| Compound | Space group | System | experiment | Functional | Remark | Result |
|---|---|---|---|---|---|---|
| Ge7Sn | P3m1 | biaxially strained by -3% in the (0001) plane | Ge7Sn (alloy, Fd-3m): band gap = 0.46 eV (film, 295 K, photoluminescence peak) | PBE | - | theoretical band gap 0.0 eV |
| Ba2BiTaS6 | Fm-3m | at 2 GPa | - | HSE06@PBE | - | theoretical smallest direct gap 1.988 eV |
| WMoN2 | P3m1 | - | - | revPBE | - | formation energy -0.2 eV per atom |
| Zn2HgSTe2 | P3m1 | - | - | PBE | - | elastic constant C44 15.81 GPa; Poisson's ratio (Hill average) 0.329; longitudinal speed of sound in a polycrystal 3.330 km/s; transverse speed of sound in a polycrystal 1.681 km/s; elastic Debye temperature 182.8 K |
| YScAlInN4 | Cm | -2.4% axial strain in the [001] direction | - | r2SCAN | - | hole mass (harmonic mean over directions) 0.674 m_e; energy relative to the unstrained cell 3.067 meV/atom; uniaxial stress, positive in tension -3.142 GPa |
| Ba2F3Cl | R3m | - | - | SevenNet-0 (machine-learned potential) | - | elastic constant C44 10.20 GPa; Poisson's ratio (Hill average) 0.312; longitudinal speed of sound in a polycrystal 3.644 km/s; transverse speed of sound in a polycrystal 1.907 km/s; elastic Debye temperature 217.1 K |
| Mn2CoO3 | P-3m1 | - | - | rigid-ion Morse (force field) | doubtful: it relaxed to a cell whose proportions differ from the given one's by over 8% | bulk modulus 138 GPa |
| GeSi3O8 | P-4 | - | - | GLLB-SC | - | theoretical band gap 8.9 eV |
| HfO2 | P4_2/mnm | lattice fixed to that of IrO2 | - | PBEsol | - | mean distance to the nearest neighbour 1.940 Å; mean distance from the Hf site to its 6 nearest neighbours 1.977 Å |
| SrAgSeCl | P4/nmm | - | - | PBE | - | lowest optical phonon at the zone centre (negative if imaginary) 34.79 cm⁻¹ |
| NaS | Fm-3m | pressurized to 6 GPa | - | PBE | - | density of states within about 0.2 eV of the Fermi level 1.607 states/eV per atom; mean Fermi velocity 2.313 10⁵ m/s; enthalpy relative to the P63/mmc structure 563.2 meV/atom |
| SrHfO3 | Cmcm | +1% uniaxial strain along [100] | SrHfO3 (Pnma): band gap = 6.1 eV (film, spectroscopic ellipsometry) | HSE06@PBE | - | theoretical smallest direct gap 5.754 eV |
| MnFePtNi | Pmmm | - | - | LDA | - | density of states within about 0.4 eV of the Fermi level 0.972 states/eV per atom; largest spin moment on one atom 3.033 μB |
| 4H-SiC | P63mc | started as P63mc (form 1) | longitudinal speed of sound = 13.5 km/s (4H), Debye temperature = 1300 K (4H, 300 K); SiC (phase not stated): transverse speed of sound = 7.43 km/s (ultrasonic) | vdW-DF-cx | - | longitudinal speed of sound in a polycrystal 12.20 km/s; transverse speed of sound in a polycrystal 7.724 km/s; elastic Debye temperature 1153 K |
| corundum (Al2O3) | - | biaxially strained by -3.6% in the (0001) plane | unstrained Al2O3 (α, R-3c): band gap = 8.8 eV (direct) | optB88-vdW | - | theoretical smallest direct gap 6.529 eV |
| WTaAl10 | P312 | - | - | PBEsol | - | volume 16 Å³ per atom |
| IrCoNiSi6 | I4mm | at 3 GPa | - | PBE | - | volume 14 Å³ per atom |
| HfSnS4 | - | freestanding sheet | - | RPBE | - | ionization potential 6.5 eV |
| Lu2FeCoC2 | Pmmm | +2.4% biaxial strain in the (100) plane | - | r2SCAN | - | net magnetic moment 0.4 μB per atom |
| Sr2Ag2AsPb | P-6m2 | - | - | PET-MAD-S 1.6 (machine-learned potential) | without LO-TO splitting | highest zone-center phonon frequency 165 cm⁻¹ |
| alpha-quartz GeO2 | - | +0.75% axial strain in the [11-20] direction | - | rigid-ion Morse (force field) | - | energy relative to the unstrained cell 0.124 meV/atom; uniaxial stress, positive in tension 0.298 GPa |
| WTiO4 | Pmn2_1 | biaxially strained by -1% in the (001) plane | - | MS2 | - | density of states within about 0.4 eV of the Fermi level 0.372 states/eV per atom |
| Ga3P2As | P3m1 | - | - | PBEsol | doubtful | mean electron effective mass 0.09 electron masses |
| SrCaAl2O6 | P4/mmm | -0.75% axial strain in the [001] direction | - | PBEsol | - | density of states within about 0.2 eV of the Fermi level 0.635 states/eV per atom |
| CaZnO2 | P3m1 | biaxially strained by -1.5% in the (11-20) plane | - | LDA | - | energy relative to the unstrained cell 2.274 meV/atom; mean in-plane stress, positive in tension -1.530 GPa |
| RbScO2 | P6_3/mmc | - | - | PBE | - | mean electron effective mass 0.70 electron masses |
| CaCu5-type GdCo5 | - | ε = -4.5% along [0001], all other strain components zero | - | WC | - | theoretical band gap 0.0 eV |
| In2AlSbAs2 | Cm | - | - | PET-OMAD-S (machine-learned potential) | - | volume 28 Å³ per atom |
| Ba2ZrTe4 | I4/mmm | - | - | MACE-MPA-0 (machine-learned potential) | - | formation energy -1.4 eV per atom |
| TiGeO4 | F-43m | at 4.5 GPa | - | r2SCAN | doubtful: two programs disagree under PBEsol | mean distance to the nearest neighbour 1.723 Å |
| MgCu2O4 | I4_1/amd | - | - | MACE-MPA-0 (machine-learned potential) | - | volume 12 Å³ per atom |
| Sr3NiIrO6 | R-3c | - | - | PBE | - | net magnetic moment 0.1 μB per atom |